Relaxed structures from a DFT study of AlP (F-43m) with Be on 6.25% of the Al sites (1.5×10²¹ cm⁻³); periodic array of neutral dopants, at the undoped r2SCAN lattice

They can include metastable forms, forms that only their symmetry keeps from distorting, and reference structures, such as a clean host or a free molecule. Many lattices were held, and may come from another functional.

A doped cell (Al15BeP16), relaxed in r2SCAN on the undoped crystal's lattice:
{"group": "I-43m", "cell": {"a": 10.957}, "sites": [["Al", "6b", 0, 0, 0.5], ["Al", "24g", 0.0015, 0.2471, 0.2471], ["Be", "2a", 0, 0, 0], ["P", "8c", 0.118, 0.118, 0.118], ["P", "24g", 0.1251, 0.3743, 0.3743]]}
